| Formula | Space group | Case | Functional | Result | expt. |
|---|---|---|---|---|---|
| MnP-type PdSi | No. 62 | - | HSE06 | average DOS within approximately ±0.2 eV of the Fermi level 0.189 states/eV per atom | - |
| hexagonal CeAuGe (cerium gold germanide) | No. 186 | - | r2SCAN | spin polarization near EF 95.98 %; highest spin moment of any atom 0.763 Bohr magnetons | ordered moment = 1.1 μB (for Ce, neutron powder diffraction) |
| rhombohedral Ba-Ni-Al compound Ba₂NiAl | No. 160 | - | r2SCAN | C44 1.58 GPa | - |
| cubic Ni₈N (nickel nitride) | No. 225 | +1% uniaxial deformation along [001] | PBEsol | average DOS within approximately ±0.2 eV of the Fermi level 1.398 states/eV per atom; spin polarization near EF -41.34 %; highest spin moment of any atom 0.607 Bohr magnetons; magnetocrystalline anisotropy energy (positive for an easy axis) -0.004 meV/atom; Ku -0.056 MJ/m³; orbital moment of the most magnetic element 0.021 Bohr magnetons | - |